According to r2SCAN, CdZnS2 in Pmn21, No. 31 has a volume of 22.3 Å³ per atom.
According to LDA, Al2S3 in C2/m has a volume of 18.4 Å³ per atom.
According to MACE-MPA-0+D3(BJ) (machine-learned potential), AuCuGa2O4 in P-6m2, No. 187 has a volume of 11.7 Å³ per atom.
When ZnCN2 (I-42d) is measured, the volume is 13.16 Å³/atom (293 K, diffraction). At the PET-OMat-S (machine-learned potential) level, ZnCN2 in I-42d shows a volume of 13.6 Å³ per atom.
At the r²SCAN+rVV10 level, LaPdNiSb2 in P4/nmm, No. 129 shows a volume of 21.1 Å³ per atom.
According to PBEsol, Zr5Al3 in I4/mcm, No. 140 has a volume of 20.0 Å³ per atom.
At the HSE06 level, CsTlZn2Sb2 in P-3m1, No. 164 shows a volume of 33.3 Å³ per atom.
At the r2SCAN level, Sc4Au3In in C2/m, No. 12 shows a volume of 20.1 Å³ per atom.
According to PBEsol, Au2Zn2Al in Cmc21 has a volume of 15.8 Å³ per atom.
When AlSb (F-43m) is measured, the volume is 28.86 Å³/atom (diffraction). According to r2SCAN, AlSb in P63/mmc, No. 194 has a volume of 23.4 Å³ per atom.
According to PET-OMat-S (machine-learned potential), PtCd4 in I4/m, No. 87 has a volume of 19.8 Å³ per atom.
At the PBEsol level, ScGa2F9 in P-3m1, No. 164 (remark: doubtful: two programs disagree under PBEsol) shows a volume of 14.4 Å³ per atom.
At the MACE-MPA-0 (machine-learned potential) level, La3Cu2Zn7 in C2/m, No. 12 shows a volume of 19.2 Å³ per atom.
At the PBEsol level, Ba4Si3GeN8 in P-4, No. 81 shows a volume of 14.6 Å³ per atom.
Measurements on ScVO4 (I41/amd) find a volume of 11.72 Å³/atom (diffraction). At the PBEsol level, scheelite-type ScVO4 in I41/a shows a volume of 10.3 Å³ per atom.
According to SevenNet-0 (machine-learned potential), CaPb2Te3 in Immm, No. 71 has a volume of 34.8 Å³ per atom.